DFT results

According to DFT (r2SCAN), intermetallic LiRhIn2 (Fm-3m) has an average volume per atom of 16.9 A^3/atom.
According to DFT (r2SCAN), Li3BO (R-3m) has a formation enthalpy of -1.25 eV per atom.
According to DFT (r2SCAN), CdSiSb2 (I-42d) has a r2SCAN electronic dielectric constant of 14.59.
According to hybrid DFT (HSE06), rock salt lanthanum phosphide has a calculated minimum direct energy gap of 0.53 eV.
According to isotropic Eliashberg theory in r²SCAN, calcium carbide (CaC7) (Cmmm) (spin-orbit: if heavy) has a superconducting critical temperature T_c from the isotropic Eliashberg equations of 17.3 K.
At the DFT (r2SCAN) level, the (01-1) Cu2ZnSnSeS3 surface (P1) shows a surface formation energy of 0.45 J m⁻².
According to G0W0@r²SCAN, cesium tin chloride (CsSn2Cl6) (Fm-3m) has a G0W0 band narrowing at the Fermi level (r2SCAN starting point) of -13 %, an occupied bandwidth from G₀W₀ on top of r²SCAN of 9.13 eV and a Z(E_F) from r2SCAN-based G0W0 of 0.65.
At the DFT (r2SCAN) level, strontium gallium carbide (SrGaC3) (P6/mmm) (spin-orbit: if heavy) shows a ρ_ph(300 K) along the best-conducting direction (r2SCAN, SOC-corrected where applicable) of 10.10 μΩ-cm, a r2SCAN electrical resistivity anisotropy ratio (max/min, including any SOC correction) of 7.82, a phonon-limited resistivity at 77 K from the Ziman formula (r2SCAN, including any spin-orbit correction) of 2.25 μΩ-cm, a d ln ρ_e-ph/dT at T = 300 K (r2SCAN, SOC-corrected where applicable) of 0.428 % per K, a Drude momentum relaxation time of electrons at 300 K in r2SCAN, with any spin-orbit coupling correction included of 23.4 fs and an unscreened free-carrier plasma energy (r2SCAN meta-GGA, any SOC correction included) of 3.83 eV.
At the r²SCAN+U+rVV10 level, CuTeCl5 (P-1) shows a magnetic moment per atom of 0.00 μB per atom.
At the DFT (r2SCAN) level, magnesium hafnium nitride (Mg4HfN4) (I-4) shows a D_calc of 3.75 g/cm^3, an E_hull (compound itself excluded from the hull) of 283 meV/atom and a cohesive energy per atom of 4.57 eV per atom.
According to DFT (r2SCAN), lutetium pyrosilicate (P2_1/c) has a mean linear thermal expansion coefficient at 300 K within the full quasi-harmonic approximation (r2SCAN) of 2.2 ×10⁻⁶ K⁻¹, a percentage of the positive CTE contribution offset by negative-Grüneisen modes at 300 K (r2SCAN) of 32 % and a thermoelastic relaxation strength Δ_TE (r²SCAN, T = 300 K) of 0.84 parts per thousand. In experiments on Lu2Si2O7 (C2/m), the linear thermal expansion coefficient is 5.4 10⁻⁶/K (polycrystal, 295 to 1523 K, dilatometry up to 1250 °C).
At the DFT (r2SCAN) level, the (111) antifluorite potassium oxide surface (Fm-3m) shows a valence band maximum below the vacuum level of 2.03 eV.
At the DFT (r2SCAN) level, WFe2B2 (P4/mbm) shows a shear modulus μ of 174 GPa and an E of 430 GPa.
According to DFT (r2SCAN), the (211) intermetallic LaMg12 surface (I4/mmm) has a surface formation energy of 0.88 J m⁻².
At the Eliashberg theory (on r²SCAN's linear response, with PBEsol's spin-orbit correction) level, barium tantalum oxide (Ba2TaO4) (I4/mmm) shows an electron–phonon coupling constant times mean square phonon energy (r2SCAN, including any spin–orbit correction) of 485 meV² and an α²F-weighted log-average phonon energy from r2SCAN, including any correction for SOC of 24.2 meV.
According to DFT (r2SCAN), the (132) CdZn2Ge3As2P4 surface (Fdd2) has a surface formation energy of 0.78 J m⁻².
According to Boltzmann equation in PET-MAD, on a structure that the potential relaxed and DFT didn't, MgAlBO4 (Pnma) (temperature: 300) has a fractional contribution of the wave-like channel to κ_ph at T = 300 K from the BTE using a machine-learning potential (MLP) of 2.95 %, a τ_4ph⁻¹/τ_tot⁻¹ for heat-carrying phonons at T = 300 K (machine-learned potential, Boltzmann equation) of 3.1 %, a mean free path above which phonons carry half of the heat at 300 K (Boltzmann transport, machine-learned potential) of 39.1 nm, an aa component of the lattice thermal conductivity tensor at 300 K (phonon Boltzmann equation, ML interatomic potential) of 21.83 W/(m K), a lattice thermal conductivity along the b axis at 300 K from the Boltzmann transport equation with a machine-learning potential of 11.68 W/(m K) and a c-axis κ_lat at 300 K from Boltzmann transport with a machine-learned force field of 21.02 W/(m K).
At the HSE06, on the structure from r²SCAN, of the electrons alone, at long wavelengths level, CdZnGe2As4 (I-4) shows an optical birefringence from the HSE06 hybrid functional of 0.075 and a refractive index from the HSE06 hybrid functional of 3.541.
At the DFT (r2SCAN) level, TiIrPt6BeSi (I4mm) shows a slope of wavenumber versus pressure for the highest mode at the Brillouin zone centre of 4.12 cm⁻¹ per GPa, a mode Grüneisen parameter of the highest-frequency zone-center phonon of 2.11, a dω/dP of the highest Raman-active mode of 4.12 cm⁻¹ per GPa, a min. mode Gruneisen parameter at Γ (wavenumbers over 50 cm⁻¹) of 1.83, a bulk modulus from hydrostatic compression of 240 GPa and a maximum phonon frequency ω_max at the Gamma point (no NAC) of 467 cm-1.
According to DFT (r2SCAN), calcium yttrium oxide (CaY2O4) (Fd-3m) has a r2SCAN electronic dielectric constant of 3.47.
According to DFT (r2SCAN), yttrium dititanate (P2_1) has a D_calc of 4.98 g/cm^3, an E_hull (compound itself excluded from the hull) of -19 meV/atom and a cohesive energy per atom of 7.06 eV per atom. Measurements on Y2Ti2O7 (pyrochlore, Fd-3m) find a density of 5.03 g/cm³ (directly measured density).
At the hybrid DFT (HSE06) level, CdInSeI (R3m) shows a calculated minimum direct energy gap of 1.67 eV and a calculated electronic band gap E_g with SOC included of 1.50 eV.
At the Boltzmann equation in r²SCAN+U level, sodium cuprate(III) (Cmcm) (temperature: 300) shows an average lattice thermal conductivity at 300 K from the Boltzmann transport equation with r2SCAN+U of 8.19 W/(m K), a smallest eigenvalue of the κ_lat tensor (r2SCAN+U, T = 300 K) of 3.64 W/(m K), a lattice thermal conductivity anisotropy κ_max/κ_min at 300 K (r2SCAN+U) of 4.5, a mean relative phonon linewidth at 300 K (r2SCAN+U) of 2.7 % and a wave-like tunneling fraction of the lattice thermal conductivity at 300 K from the Boltzmann transport equation with r2SCAN+U of 5.18 %.
At the r²SCAN+rVV10 level, magnesium cadmium zinc arsenide (MgCdZnAs2) (I4_1/acd) shows a magnetic moment per atom of 0.00 μB per atom.
According to DFT-PBEsol, intermetallic Ru2Ir (Cmcm) has an average volume per atom of 13.6 A^3/atom.
At the DFT (r2SCAN) level, intermetallic CaRhSn2 (Cmcm) shows an imaginary part of the interband dielectric function averaged over 800–2500 nm of 25.5, a mean absorption cross section per unit volume of a small sphere in water at wavelengths from 700 to 1350 nm of 8.2 μm² per μm³ and a mean absorption cross section per unit volume of a small sphere in water at wavelengths from 400 to 700 nm of 17.6 μm² per μm³.
According to r²SCAN+U, CoMn2O3 (P42/mmc) (temperature: 300) has a r2SCAN+U BTE 4ph share of heat-carrying phonon scattering at T = 300 K of 23.1 % and a thermal-conductivity-weighted median phonon mean free path Λ_50 at 300 K (Boltzmann transport, r2SCAN with Hubbard U) of 31.9 nm.
According to r²SCAN+U, FeSnO3F (Amm2) has a bulk modulus K of 181 GPa.
At the DFT (r2SCAN) level, chromium aluminum boride (Cr4AlB4) (Immm) shows a max. atomic moment of 0.63 μB, a saturation magnetisation μ_0M_s of 0.00 T, a magnitude of the spin polarization at the Fermi level of 0.00 % and a magnetic energy difference ΔE = E_other − E_FM (lowest-energy other order) of -5 meV per magnetic atom.
At the DFT (r2SCAN) level, the (001) face of lanthanum nickel phosphide (LaNi2P2) (I4/mmm) (spin-restricted) shows a surface formation energy of 1.21 J m⁻².
At the r²SCAN+rVV10 level, γ′-GaSe (R-3m) shows a D_calc of 5.02 g/cm^3, an E_hull (compound itself excluded from the hull) of -86 meV/atom and a cohesive energy per atom of 3.54 eV per atom. In experiments on GaSe (hexagonal, P63/mmc), the density is 5.03 g/cm³.
At the Meep, on r²SCAN+rVV10 with the gap of HSE06 level, Rb8Ge4Sb4O3S13I4 (P1) (gap: HSE06, wavelength: 193, period: 100, width: 26, height: 150) shows a 193 nm extinction ratio as a wire-grid polarizer of 42.9 dB and a transmission of the wire grid at 193 nm of 38 %.